Computed values

Formula & Space group & System & Theory & Remark & Highest optical phonon frequency at Γ [cm^-1] & expt. \\
\hline
rhombohedral AlB4N4P & R3m, no. 160 & +2.4% [11-20]/[1-100] shear strain & r2SCAN meta-GGA & without LO-TO splitting & 1156 & - \\
HgMgSe2 & Cm & at 4 GPa & DFT (PBEsol) & without LO-TO splitting & 321 & - \\
monoclinic La2Rh2Ag & P2/m, no. 10 & biaxial ε∥ = -1.2%, (001) plane & DFT (PBEsol) & doubtful: it relaxed to a cell whose proportions differ from the given one's by over 8%; without LO-TO splitting & 167 & - \\
D03 Fe3Ga & Fm-3m, no. 225 & - & HSE06 hybrid DFT & without LO-TO splitting & 259 & - \\
tetragonal AgAlSiTe4 & I-4, no. 82 & - & PET-MAD-S 1.6+D3(BJ) (machine-learned potential) & without LO-TO splitting & 360 & - \\
cubic Ni3Sb & Pm-3m, no. 221 & - & SevenNet-0 (machine-learned potential) & without LO-TO splitting & 196 & - \\
hexagonal SnHgSe2 & P63mc, no. 186 & - & rVV10 & without LO-TO splitting & 193 & - \\
TiGe2C3 & P63mc & - & DFT (PBEsol) & without LO-TO splitting & 755 & - \\
hexagonal RbBeSb & P-6m2, no. 187 & - & DFT (PBEsol) & without LO-TO splitting & 494 & - \\
orthorhombic BaZrO3 & Cmmm, no. 65 & - & MACE-MPA-0 (machine-learned potential) & without LO-TO splitting & 634 & BaZrO3 (cubic perovskite, Pm-3m): highest zone-centre phonon 516 cm⁻¹ (single crystal, infrared reflectivity with Kramers-Kronig analysis) \\
hexagonal KCuTe & P-6m2, no. 187 & - & PET-OMat-S (machine-learned potential) & without LO-TO splitting & 165 & - \\
orthorhombic Al3P2As & Imm2, no. 44 & - & r2SCAN meta-GGA & without LO-TO splitting & 438 & - \\